{"compound": "cubic diamond (carbon)", "system": "biaxially strained by +1% in the (111) plane", "expt.": "unstrained C (diamond, Fd-3m): static permittivity = 5.68", "method": "PBEsol", "static permittivity": 5.9}
{"compound": "cadmium chloride (CdCl₂)", "space_group": "R-3m", "method": "r2SCAN+D3(BJ)-ATM", "static permittivity": 6.4}
{"compound": "elpasolite cesium sodium indium chloride", "system": "biaxially strained by +0.8% in the (001) plane", "method": "PBEsol", "static permittivity": 9.0}
{"compound": "AlBN2", "space_group": "P-4m2", "system": "-3.6% biaxial strain in the (001) plane", "method": "PBEsol", "static permittivity": 9.5}
{"compound": "fluorite cadmium fluoride", "space_group": "Fm-3m", "system": "biaxially strained by +0.8% in the (111) plane", "expt.": "unstrained CdF2 (Fm-3m): static permittivity = 8.33 (300 K, 100 kHz to 10 MHz)", "method": "PBE", "static permittivity": 9.3}
{"compound": "cubic perovskite silver tantalate", "expt.": "AgTaO3 (R3c): static permittivity = 150 (powder, dielectric measurement at 1 MHz)", "method": "PBEsol", "static permittivity": 620.6}
{"compound": "cubic double perovskite BYNO", "expt.": "static permittivity = 33 (at 1 MHz)", "method": "PBEsol", "remark": "doubtful", "static permittivity": 80.9}
{"compound": "TiSnO₄", "space_group": "I-4m2", "method": "PBE", "static permittivity": 95.9}
{"compound": "GaAl₃N₄", "space_group": "Cm", "method": "PBEsol", "static permittivity": 9.0}
{"compound": "NaScPBr", "space_group": "R3m", "method": "PBE", "static permittivity": 16.5}
{"compound": "cubic perovskite barium zirconate", "system": "Amm2 starting geometry", "expt.": "static permittivity = 40 (ceramic, at 7 GHz)", "method": "r²SCAN", "static permittivity": 53.8}
{"compound": "stannite-type CuZn₂GaS₄", "method": "r²SCAN", "static permittivity": 9.0}
{"compound": "Al₂CS", "space_group": "R3m", "system": "biaxially strained by -2.4% in the (0001) plane", "method": "PBE", "static permittivity": 11.1}
{"compound": "4H-silicon carbide", "space_group": "P6₃mc", "system": "sheared by +1.2% between the [11-20] and [1-100] axes", "expt.": "unstrained SiC (4H, P63mc): static permittivity = 10.2", "method": "PBEsol", "static permittivity": 10.6}
{"compound": "ScInN2", "space_group": "R-3m", "method": "r²SCAN", "static permittivity": 40.2}
{"compound": "Al₂PAs", "space_group": "R3m", "system": "+3% [0001] uniaxial strain, lateral dimensions fixed", "method": "PBE", "static permittivity": 11.3}
{"compound": "Mg2OsH6", "space_group": "Fm-3m", "method": "PBEsol", "static permittivity": 16.2}
{"compound": "InAlN₂", "space_group": "Cm", "method": "PBEsol", "remark": "doubtful", "static permittivity": 10.9}
{"compound": "thallium chloride (TlCl)", "space_group": "Fm-3m", "system": "ε_[001] = +1.5%, uniaxial", "expt.": "unstrained TlCl (CsCl type, Pm-3m): static permittivity = 31.9 (infrared reflectivity oscillator fit)", "method": "PBE", "static permittivity": 25.9}
{"compound": "aluminum arsenate (AlAsO₄)", "space_group": "I-4", "method": "PBEsol", "static permittivity": 4.3}
{"compound": "ScAl₃N₄", "space_group": "Pm-3m", "expt.": "Sc0.25Al0.75N (alloy, wurtzite, P63mc): static permittivity = 22 (film, along c, 300 K, capacitance-voltage)", "method": "PW91", "static permittivity": 39.0}
{"compound": "Mg₂Cd₂SeTe₃", "space_group": "Fmm2", "system": "(001) biaxial strain, ε∥ = +2.4%, ε⊥ = 0", "method": "PBEsol", "remark": "doubtful", "static permittivity": 10.1}
{"compound": "Tl₃SbS₃", "space_group": "R3m", "system": "ε_[11-20] = +1.5%, uniaxial", "method": "PBEsol", "remark": "doubtful", "static permittivity": 25.1}
{"compound": "sodium orthovanadate (Na₃VO₄)", "space_group": "I-42m", "system": "biaxially strained by +1.6% in the (001) plane", "method": "PBE", "static permittivity": 5.9}
{"compound": "lithium bismuthate (LiBiO₃)", "space_group": "R-3", "method": "PBEsol", "static permittivity": 14.0}
{"compound": "cubic cesium zirconium iodide", "system": "biaxially strained by -1.6% in the (001) plane", "method": "PBEsol", "static permittivity": 10.0}
{"compound": "Ge₃Si₃N₈", "space_group": "R3", "system": "lattice parameters set to Zr₃Si₃N₈ values", "method": "PBEsol", "remark": "doubtful", "static permittivity": 15.6}
{"compound": "potassium hexafluorotitanate (K₂TiF₆)", "space_group": "P-3m1", "system": "sheared by +4.5% between the [11-20] and [1-100] axes", "method": "PBEsol", "static permittivity": 10.0}
{"compound": "diindium pentatelluride (In₂Te₅)", "space_group": "I4/m", "system": "ε_[001] = +0.75%, uniaxial", "method": "PBEsol", "remark": "doubtful", "static permittivity": 24.5}
{"compound": "CdZn₂S₂Se", "space_group": "Imm2", "system": "lattice parameters set to MgZn₂S₂Se values", "method": "PBEsol", "remark": "doubtful", "static permittivity": 9.6}
{"compound": "rock-salt magnesium oxide", "expt.": "static permittivity = 10 (298 K)", "method": "PBEsol", "static permittivity": 10.0}
{"compound": "NaMgAs", "space_group": "P4/nmm", "system": "+1.5% uniaxial strain along [001]", "method": "PBE", "remark": "doubtful", "static permittivity": 18.7}